Simulation summary

formula, space group, measured, method, V/N [A^3/atom]
tellurium dioxide, P212121, volume 15.23 Å³/atom (diffraction), r²SCAN+D4, 15
beryllium fluoride, Fd-3m, BeF2 (P6222): volume 12.43 Å³/atom (diffraction), r²SCAN+rVV10, 15
Li6Co3I14, P-1, -, r²SCAN+rVV10, 29
LuMn2, Cmcm, -, DFT (r2SCAN), 19
BiSeBr, Pnma, -, DFT (r2SCAN), 32
Si(SeO3)2, P21/c, -, DFT-PBE, 14
TlV2F6, C2/m, -, r²SCAN+U, 16
KAs(N3), P-42m, -, r²SCAN+rVV10, 21
KP4N7, Pnma, -, DFT (r2SCAN), 12
K3P7, R3m, -, DFT (r2SCAN), 30
RhIn4, Amm2, -, DFT (r2SCAN), 23
La2TiO5, P21/m, La2TiO5 (Pnma): volume 15.47 Å³/atom (diffraction), DFT (r2SCAN), 15
U2RuC2, I4/mmm, -, DFT (r2SCAN), 15
ScZr7Co16In8, R3m, -, DFT (r2SCAN), 16
NH4HCO2, Pc, -, r²SCAN+rVV10, 8
Lu3RhO6, P21/c, -, r²SCAN+rVV10, 12
Zr2Cu4Ga, R-3m, -, DFT (r2SCAN), 15
rubidium ferrite, Pna21, "RbFeO2 (Pbca): volume 16.86 Å³/atom (298 K, diffraction)", r²SCAN+U, 17
RhAl2B, P63/mmc, -, DFT-PBE, 13
Ba2TaMoO6, Cmcm, -, DFT (r2SCAN), 14
palladium phosphide sulfide, P21/c, -, HSEsol, 17
LaScOS2, P21/m, -, r²SCAN+rVV10, 21
LuTaCS, R3m, -, DFT-PBE, 15
RbBi3O4Br2, Amm2, -, r²SCANh, 22